DFT results

Task: estimate the r2SCAN+D4 result for Eu2O2(SO4) (space group C2/c).
Answer: spin moment of Eu 5.97 μB and spin moment of O 0.15 μB

Q: What does rev-vdW-DF2 give for sodium trifluoromanganate (space group Pnma)?
A: The volume is 12.8 Å³/atom.
In experiments on it, the volume is 12.76 Å³/atom (diffraction).

Task: estimate the DFT-r2SCAN result for monoclinic cupric fluoride (space group P21/c).
Answer: calculated band gap 1.33 eV

Task: estimate the r2SCAN+D3 result for rutile manganese difluoride (remark: D3 may have made this false; without LO-TO splitting).
Answer: highest zone-center phonon 483 cm-1
When it is measured, the highest zone-centre phonon is 480.5 cm⁻¹ (rutile, antiferromagnetic, 5 K, Raman scattering).

Task: estimate the r2SCAN+D3 result for Nb3CuO8 (space group P21/c).
Answer: volume 11.4 Å³/atom
As measured, Nb3CuO8 (P21/c) has a volume of 11.67 Å³/atom (diffraction).

Task: estimate the BLYP result for NaCl-type strontium monoselenide.
Answer: bulk modulus 38 GPa
In the lab, SrSe (Fm-3m) shows a bulk modulus of 45.2 GPa (powder).

Task: estimate the LAK result for zinc-blende aluminium phosphide.
Answer: formation energy -0.77 eV/atom
Experiment gives AlP (F-43m) a formation enthalpy of -39.8 kcal/mol, or -0.863 eV/atom (298 K).

Q: What does BLYP give for Al4BaSe7 (space group Pc)?
A: The volume is 29.6 Å³/atom.
Experimentally, it has a volume of 25.32 Å³/atom (93 K, diffraction).

Task: estimate the DFT-PBEsol result for Nowotny chimney-ladder Mn15Si26.
Answer: lattice constant a 5.442 Å and lattice constant c 64.475 Å
Experimentally, it has a = 5.531 Å (298 K).

Q: What does OFR2 give for Ga3Nb5 (space group I4/mcm)?
A: The formation energy is -0.38 eV/atom.
When Ga3Nb5 (I4/mcm) is measured, the formation enthalpy is -212 kJ/mol (give or take 0.018, by direct synthesis calorimetry).

Q: What does LAK give for ruthenium oxide (space group Pa-3)?
A: The formation energy is -1.26 eV/atom.
Measurements on RuO2 (tetragonal, P42/mnm) find a formation enthalpy of -306 kJ/mol (298 K).

Task: estimate the revPBE result for ZrW2O8 (space group P213).
Answer: formation energy -2.41 eV/atom

Q: What does DFT (LDA) give for half-Heusler BiPdLa?
A: The bulk modulus is 87 GPa.

Q: What does HSE06+D3 give for In2Li2GeS6 (space group Cc)?
A: The lattice constant a is 12.052 Å, the lattice constant b is 6.936 Å, the lattice constant c is 12.030 Å and the cell angle β is 110.62 degrees.
In the lab, In2Li2GeS6 (Cc) shows a = 12.165, b = 7.084, c = 12.131 Å (single crystal, 296 K, single-crystal diffraction, on the paper's own axes).

Task: estimate the HSEsol result for crednerite MnCuO2.
Answer: calculated least direct gap 2.63 eV

Q: What does r2SCAN+D3 give for NaLiHSiB3O8 (space group P21/c)?
A: The calculated band gap is 6.11 eV.

Q: What does r2SCAN+rVV10 give for gamma′-trinickel aluminide?
A: The elastic constant C33 is 283 GPa, the elastic constant C44 is 159 GPa and the elastic constant C66 is 159 GPa.
As measured, it has a C44 of 125 GPa (L1_2, single crystal, 298 K).

Q: What does DFT-HSE06 give for Cu2Sb-type dimanganese antimonide?
A: The magnetic moment is 0.29 μB/atom.
In experiments on it, the saturation moment per atom is 0.627 μB (tetragonal).

Task: estimate the rVV10 result for InTiPd2 (space group Fm-3m).
Answer: lattice constant a 6.494 Å
Experiment gives it a = 6.365 Å.

Task: estimate the PBE0 result for α-disodium tetraborate.
Answer: lattice constant a 6.554 Å, lattice constant b 8.693 Å, lattice constant c 10.531 Å, cell angle α 93.18 degrees, cell angle β 94.44 degrees and cell angle γ 90.75 degrees

Task: estimate the revPBE+D3 result for β-manganese monosulfide (space group F-43m) (remark: D3 may have made this false; without LO-TO splitting).
Answer: highest zone-center phonon 320 cm-1
When MnS (rock salt, Fm-3m) is measured, the highest zone-centre phonon is 185 cm⁻¹ (infrared reflectance).

Task: estimate the DFT-HSE06 result for carobbiite (potassium fluoride).
Answer: electronic permittivity 1.87
In experiments on KF (Fm-3m), the electronic permittivity is 1.85 (square of refractive index).

Q: What does PBE+U give for calcite-type manganese(II) carbonate?
A: The formation energy is -1.96 eV/atom.
In the lab, it shows a formation enthalpy of -895 kJ/mol (298 K).

Q: What does vdW-DF-cx give for chromous chloride (space group Pnnm)?
A: The volume is 21.7 Å³/atom.
Measurements on it find a volume of 22.88 Å³/atom (diffraction).

Task: estimate the BLYP result for Ag2GeS3 (space group Cmc21).
Answer: lattice constant a 12.300 Å, lattice constant b 7.209 Å and lattice constant c 6.704 Å
In the lab, it shows a = 11.791, b = 7.079, c = 6.344 Å (diffraction, on the paper's own axes).

Q: What does rev-vdW-DF2 give for NiAs-type PtSn (space group P63/mmc)?
A: The formation energy is -0.56 eV/atom.
When it is measured, the formation enthalpy is -117 kJ/mol (give or take 0.022, at 298 K, by direct calorimetry).

Task: estimate the r2SCAN0 result for orthorhombic silver(I) chromate (with r2SCAN cell and atomic positions).
Answer: calculated band gap 3.38 eV
Measurements on it find a band gap of 1.69 eV (orthorhombic, powder, 300 K, UV-vis diffuse reflectance).

Task: estimate the revPBE+D3 result for Re3B (space group Cmcm) (remark: from a calculation that gave no moduli).
Answer: elastic constant C11 634 GPa, elastic constant C12 278 GPa, elastic constant C13 273 GPa, elastic constant C33 605 GPa, elastic constant C44 -36.7 GPa and elastic constant C66 254 GPa

Q: What does optB88-vdW give for livingstonite (HgSb4S8)?
A: The volume is 24.6 Å³/atom.
When it is measured, the volume is 24.23 Å³/atom (diffraction).

Q: What does an optimally tuned hybrid with spin-orbit coupling give for tetragonal scheelite bismuth orthovanadate (space group I41/a) (with r2SCAN cell and atomic positions)?
A: The calculated least direct gap is 3.26 eV.

Task: estimate the BLYP result for ferberite (iron(II) tungstate).
Answer: calculated least direct gap 0.07 eV

Task: estimate the DFT-PBE result for SrO2 (space group I4/mmm).
Answer: formation energy -1.87 eV/atom
When it is measured, the formation enthalpy is -641.42 kJ/mol (298 K).